When tetragonal Mn₂CuSi [P4/mmm] is calculated with optB86b-vdW, the density of states within about 0.2 eV of the Fermi level is 0.575 states/eV per atom, the mean Fermi velocity is 2.823 10⁵ m/s, the spin polarisation near the Fermi level is -4.86 % and the largest spin moment on one atom is 2.363 μB.
When hexagonal Mn₃Pt [P6₃/mmc] (lattice fixed to that of Mn₃Pb) is calculated with PBEsol+DMFT, the largest lasting moment of a d shell in the paramagnet is 4.028 μB and the largest instantaneous moment of a d shell is 4.099 μB.
In experiments on AgIn2 (I4/mcm), the volume is 22.17 Å³/atom (diffraction). We ran PET-MAD-S 1.6 (machine-learned potential) on phi-AgIn₂ [I4/mcm] and found that its volume is 22.5 Å³/atom.
When BaFe2SbAs [I4mm] (on the lattice of BaMn2SbAs) is calculated with PBEsol, the density of states within about 0.2 eV of the Fermi level is 1.001 states/eV per atom, the spin polarisation near the Fermi level is -39.01 % and the largest spin moment on one atom is 0.528 μB.
We ran TM on CuAg2Al [I4/mmm] (remark: doubtful) and found that its mean Fermi velocity is 11.89 10⁵ m/s.
We ran r2SCAN on Al2PAs [Pmc21] (+0.5% uniaxial strain along [100]) and found that its lowest optical phonon at the zone centre (negative if imaginary) is 80.50 cm⁻¹, its mean lattice thermal conductivity at 300 K is 48.76 W/(m K) and its mean lattice thermal conductivity at 300 K with a single isotope of each element is 48.76 W/(m K).
We ran LDA on rhombohedral BiSbIn₂O₆ [R3] (remark: doubtful: it includes the strain energy of another functional's geometry) and found that its energy of mixing from BiInO3 and SbInO3 in the R3c structure is 7.167 meV/atom.
We ran r2SCAN on monoclinic Rb₂Cd₂SnTe₄ [C2/m] and found that its volume is 36.9 Å³/atom.
When tetragonal KAlF₂Cl₂ [P4/mmm] is calculated with PBEsol+U, the hole mass (harmonic mean over directions) is 1.401 m_e.
We ran r2SCAN on La4CuAu2Ge [Pmm2] and found that its formation energy is -0.71 eV/atom.
When orthorhombic Ti₃Ru [Immm] (+1% (001) biaxial strain) is calculated with PET-MAD-S 1.6 (machine-learned potential), the energy relative to the unstrained cell is 2.705 meV/atom and the mean in-plane stress, positive in tension is 2.716 GPa.
We ran r²SCAN+rVV10 on tetragonal Sr₂Fe₂OS₂Br₂ [I4/mmm] and found that its density of states within about 0.2 eV of the Fermi level is 0.184 states/eV per atom, its spin polarisation near the Fermi level is -29.33 % and its largest spin moment on one atom is 3.450 μB.
We ran LDA on AlB2N3 [P63mc] (at 4 GPa) and found that its volume is 7.1 Å³/atom.
We ran PBEsol on rhombohedral NaAgF₆ [R3̄] (+2% axial strain in the [11̄00] direction) and found that its energy relative to the unstrained cell is 0.158 meV/atom and its uniaxial stress, positive in tension is 0.173 GPa.
We ran r2SCAN on hexagonal SrZnOTe [P6₃mc] (-0.75% (101̄0) biaxial strain) and found that its lattice constant c is 12.28 Å, its density is 5.302 g/cm³, its mean distance to the nearest neighbour is 2.225 Å, its shortest distance from Sr to its first shell of neighbours is 2.476 Å, its longest distance from Sr to its first shell of neighbours is 2.485 Å and its strain normal to the (10-10) plane is 0.532 %.
We ran r²SCAN+D3(BJ) on trigonal SrHfP₂O₈ [P3̄m1] and found that its formation energy is -3.09 eV/atom.
We ran SOGGA on orthorhombic KAg₂ [Imma] and found that its formation energy is 0.22 eV/atom.
When VFe2Ni9 [Immm] is calculated with PBEsol, the magnetic moment is 0.68 μB/atom.
We ran PET-OMAD-S+D3(BJ) (machine-learned potential) on hexagonal LiBa₂AgAs₂ [P6̄m2] and found that its lowest optical phonon at the zone centre (negative if imaginary) is 65.59 cm⁻¹, its mean lattice thermal conductivity at 300 K is 2.442 W/(m K), its lattice thermal conductivity across the c axis at 300 K is 2.758 W/(m K), its lattice thermal conductivity along the c axis at 300 K is 1.809 W/(m K) and its mean lattice thermal conductivity at 300 K with a single isotope of each element is 2.451 W/(m K).
When orthorhombic MoCo₅ [Cmmm] (lattice fixed to that of MoPd₅) is calculated with r2SCAN, the density of states within about 0.2 eV of the Fermi level is 0.985 states/eV per atom, the spin polarisation near the Fermi level is -22.01 % and the largest spin moment on one atom is 2.116 μB.
When rhombohedral Ga₄BAs₅ [R3m] (-1% axial strain in the [112̄0] direction) is calculated with MACE-MPA-0 (machine-learned potential), the lowest optical phonon at the zone centre (negative if imaginary) is 43.69 cm⁻¹.
We ran r²SCAN+rVV10 on BaNiRuGe2 [F222] and found that its density of states within about 0.4 eV of the Fermi level is 0.346 states/eV per atom.
When tetragonal Ti₄PtLi [P4/mmm] is calculated with r2SCAN, the formation energy is -0.26 eV/atom.
When LaPtIn3 [I4mm] (+2% biaxial strain in the (001) plane) is calculated with HSE06, the calculated band gap is 0.00 eV.